First-principles data

Al3ScO6 (R3) was studied in PBEsol, where its unit-cell edge length a equals 4.921 angstrom, its c equals 13.22 angstrom, its ρ_calc equals 3.986 g/cm3 and its average distance from each atom to its closest neighbor equals 1.888 angstrom. Within r2SCAN, delta-CuTi (+2.4% uniaxial deformation along [100]) is found to have an electronic DOS in a window of about ±0.2 eV centered on the Fermi energy of 1.050 states/eV per atom, an average v_F of 4.241 10⁵ m/s, a ΔE vs. the undeformed cell of -2.648 meV per atom and a uniaxial stress σ (positive in tension) of -1.033 GPa. Al2Ni (P-3m1) ((0001) in-plane biaxial strain of +1%) was studied in MEAM (force field), where its volume per atom equals 14.2 Å^3/atom. GaAl2N3 (P3m1) (-0.75% biaxial strain in the (10-10) plane) was studied in GW (G0W0@PBE), where its calculated band gap E_g equals 4.21 eV. As measured, GaAl2N3 (alloy, P63mc) has a band gap of 4.87 eV (film, optical transmittance and reflectance).